Computed values

AM05 predicts that Mn2Na2PAs in #99 (AFM stacking of FM (100) layers) has a net spin moment of 0.0 μ_B/atom. PBE gives cadmium lead selenide (CdPb4Se5) in #119 a volumetric mass density of 5.759 g/cc, a mean nearest-neighbour (NN) spacing of 2.904 angstrom, an a of 4.717 angstrom, a c-axis length of 34.62 angstrom and an average distance from the Pb site to its 4 nearest neighbors of 2.978 angstrom. PBE0@PBE gives SnSiO4 in #150 a calculated E_gap of 4.8 eV. optB88-vdW predicts that intermetallic TaAl3 in #65 has an average volume per atom of 17 Å³ per atom. When TaAl3 (I4/mmm) is measured, the volume is 15.75 Å³/atom (293 K, diffraction). LDA predicts that Sn in #220 has a mean density of states in a window of roughly ±0.2 eV centred on EF of 0.566 states/eV per atom. PBEsol gives magnesium cadmium cobalt oxide (MgCd2CoO4) in #8 (under uniaxial strain of -3% in the [001] direction) an average volume per atom of 14 Å³ per atom. GW (G0W0@LDA) predicts that perovskite KMgF3 in Pm-3m (+3% biaxial strain in the (001) plane, other dimensions held) has a calculated lowest direct band-gap energy E_dir of 11.52 eV. MACE-MPA-0 (machine-learned potential) gives Ga5InN4As2 in #8 a ΔHf of -0.2 eV atom⁻¹. PBEsol gives cesium lithium gallium chloride (Cs2LiGaCl6) in #123 a directional harmonic mean hole mass ⟨1/mh*⟩⁻¹ of 1.499 m0. GW (G0W0@PBE) gives tin telluride (SnTe) in #194 a calculated E_gap of 0.6 eV. In the lab, SnTe (Fm-3m) shows a band gap of 0.2 eV. rev-vdW-DF2 gives indium lead selenide (InPbSe) in #166 (constrained to the InPbTe lattice) a mean nearest-neighbour (NN) spacing of 2.843 angstrom and an average distance from the Se site to its 3 nearest neighbors of 2.791 angstrom. PBE predicts that L12 AuPd3 has a mean density of states in a window of roughly ±0.2 eV centred on EF of 1.318 states/eV per atom.